Computed values

RPBE+D3 run on CsPbClI2 [#47] finished: conduction-band effective mass = 0.75 m0
DFT-r2SCAN run on GeTaCSn [P3m1], at 6 GPa finished: average DOS within approximately ±0.4 eV of the Fermi level = 0.439 states/eV per atom
RPBE run on ordered Si0.5Ge0.5O2 [#31] finished: conduction-band effective mass = 0.35 m0
r2SCAN+rVV10 run on SnO [Pmn21], -2% biaxial strain in the (010) plane finished: volume = 18 A^3/atom [experiment: unstrained SnO (P4/nmm): volume = 18.13 Å³/atom (296 K, diffraction)]
DFT-PBE run on ScInGaN3 [#156] (remark: doubtful) finished: static k value = 14
DFT-r2SCAN run on ScGaO3 [#194] finished: formation enthalpy = -3.0 eV atom⁻¹
PBE+D3 run on orthorhombic SiSe2 [Ibam] finished: calculated VBM–CBM gap = 1.6 eV [experiment: SiSe2 (phase not stated): band gap = 2.4 eV]
DFT-PBEsol run on W2AuAl5 [P4/mmm], at 15 GPa finished: average DOS within approximately ±0.2 eV of the Fermi level = 0.189 states/eV per atom
DFT-PBEsol run on Sr3ZrHf2O9 [P4/mmm], -2.25% biaxial strain in the (110) plane finished: volume = 14 A^3/atom
vdW-DF-cx run on GeZrO4 [#115] finished: volume = 11 A^3/atom [experiment: GeZrO4 (I41/a): volume = 10.41 Å³/atom (diffraction)]
PET-OMat-S (machine-learned potential) run on HfZrN [#65], [010] axis strained uniaxially by +1% (remark: without LO-TO splitting) finished: highest Γ-point phonon frequency = 511 cm-1
PBE+D3(BJ) run on YCl [#166], lattice fixed to that of ZrCl finished: mean nearest-neighbour distance = 2.670 Å, average distance from the Y site to its 3 nearest neighbors = 2.670 Å